First-principles data

crystal; symmetry; system; theory; calculated energy gap [eV]; experiment
TiAgZnGa; Pmmm; -; LDA; 0.00; -
zinc-blende GaSb; -; -1.5% (110) biaxial strain; M05; 1.60; unstrained GaSb (zinc blende, F-43m): band gap = 0.72 eV (300 K, optical absorption)